PBE run on orthorhombic YTiCoNi (No. 26) finished: mass density = 6.271 g/cm^3, nearest-neighbor distance averaged over all atoms = 2.494 Å, a = 4.154 Å, unit-cell edge length b = 5.097 Å, cell parameter along the c axis = 6.365 Å, ⟨dNN⟩ (Ti site, 7-fold coordination) = 2.683 Å
HSE06@PBE run on hexagonal ordered In0.5Ga0.5S (No. 187) finished: theoretical minimum direct band gap = 1.819 eV
PBE run on rock-salt MnTe (Fm-3m) (remark: not the ground state) finished: Debye temperature ΘD from the average sound velocity = 246.5 K [experiment: MnTe (P63/mmc): Debye temperature 166 K (calorimetric, from heat capacity at 80 to 100 K)]
PBEsol run on Co2Ni2SiGe3 (Pm) finished: electronic density of states near the Fermi level (within about 0.2 eV) = 0.356 states/eV per atom
PBEsol run on monoclinic zinc metavanadate (ZnV2O6) (No. 5), at 20 gigapascals finished: V/N = 9.5 Å³/atom [experiment: ZnV2O6 (C2) at ambient pressure: volume 11.07 Å³/atom (diffraction)]
AM05 run on fct CoPt finished: total magnetic moment per atom = 1.14 μB per atom [experiment: net moment 1.2 μB/atom]
PBEsol run on O3-NaCoO2 (R-3m), +1% uniaxial strain along [1-100] (remark: without LO-TO splitting) finished: highest phonon wavenumber at q = 0 (without LO–TO splitting) = 573 cm^-1 [experiment: unstrained NaCoO2 (alpha, three-layer hexagonal cell, R-3m): highest zone-centre phonon 586.4 cm⁻¹ (powder, 300 K, Raman)]
r2SCAN+D3(BJ) run on orthorhombic NbTi3Si4 (No. 47) finished: V/N = 14.4 Å³/atom
PBEsol run on tetragonal ordered Mg0.5Zn0.5Se (No. 115) finished: V/N = 24.2 Å³/atom
HSE06 run on wurtzite gallium phosphide (No. 186) finished: theoretical E_gap = 2.22 eV [experiment: GaP (P63mc): band gap 2.19 eV (nanostructure, film, 10 K, photoluminescence excitation)]
SevenNet-0 (machine-learned potential) run on Li2BiNbO6 (R3) finished: Voigt–Reuss–Hill shear modulus = 51.99 GPa, aggregate Young's modulus Y (VRH) = 128.7 GPa, elastic constant C11 = 143.9 GPa, elastic constant C12 = 44.97 GPa, elastic constant C13 = 50.03 GPa, elastic constant C33 = 159.6 GPa
PBEsol run on CdAlGaS4 (I-4), -1% biaxial strain in the (110) plane finished: cell parameter along the c axis = 10.06 Å, mass density = 3.652 g/cm^3, nearest-neighbor distance averaged over all atoms = 2.303 Å, perpendicular strain ε⊥ along the (110) normal = 0.686 %